Formula & Symmetry & observed & Theory & Remark & Result \\
\hline
C6N4S2Cl2 & P2_1/c, No. 14 & - & HSE06 & - & calculated smallest direct band-gap energy Eg,dir 1.81 eV \\
Sc6MoO12 & R-3, No. 148 & - & HSE06 & - & calculated smallest direct band-gap energy Eg,dir 3.93 eV \\
KV3O8 & P2_1/m, No. 11 & smallest direct gap 2.23 eV (powder, diffuse reflectance) & HSE06 & - & calculated smallest direct band-gap energy Eg,dir 3.64 eV \\
CaPbTe2 & I41/amd & - & HSE06 & - & calculated smallest direct band-gap energy Eg,dir 1.93 eV; calculated band gap with SOC 1.14 eV \\
KClF4 & I4/mcm, No. 140 & - & HSE06 & - & calculated smallest direct band-gap energy Eg,dir 5.57 eV \\
PmI3 & P6_3/mmc, No. 194 & - & HSE06 & 4f levels left out & calculated smallest direct band-gap energy Eg,dir 2.53 eV; calculated band gap with SOC 2.47 eV \\
n = 2 Ruddlesden–Popper Sr3Ti2O7 & - & - & HSE06 & - & calculated smallest direct band-gap energy Eg,dir 3.73 eV \\
LaBiOSe2 & P4/nmm & - & HSE06 & - & calculated smallest direct band-gap energy Eg,dir 1.06 eV; calculated band gap with SOC 0.47 eV \\
α-NaFeO2-type KBiS2 & - & band gap 1.55 eV (powder, diffuse reflectance); KBiS2 (alloy, Fm-3m): band gap 1.23 eV (diffuse reflectance) & HSE06 & - & calculated smallest direct band-gap energy Eg,dir 2.46 eV; calculated band gap with SOC 1.53 eV \\
LiNiNbO4 & P4_322, No. 95 & - & r2SCAN+U & - & calculated smallest direct band-gap energy Eg,dir 4.17 eV; calculated band gap with SOC 3.52 eV \\
RuAsTe & P2_1/c, No. 14 & - & HSE06 & - & calculated smallest direct band-gap energy Eg,dir 1.85 eV; calculated band gap with SOC 1.60 eV \\
MgSn(SO4)3 & R3c & MgSn(SO4)3 (rhombohedral): density 3.2 g/cm³ & r2SCANh & - & calculated smallest direct band-gap energy Eg,dir 4.52 eV; calculated band gap with SOC 4.53 eV; mass density 3.05 g/cc; energy above the lowest-energy combination of other phases -27 meV per atom \\
Na3GeTe3 & C2/c, No. 15 & - & r2SCAN+rVV10 & - & calculated smallest direct band-gap energy Eg,dir 1.58 eV \\
Hf3GeO8 & I-42m, No. 121 & - & HSE06 & - & calculated smallest direct band-gap energy Eg,dir 6.56 eV \\
Gd2Mo3O12 & P-421m & - & HSE06 & - & calculated smallest direct band-gap energy Eg,dir 5.10 eV; calculated band gap with SOC 5.08 eV \\
ZnMnSn2O6 & R3, No. 146 & - & HSE06 & - & calculated smallest direct band-gap energy Eg,dir 2.07 eV \\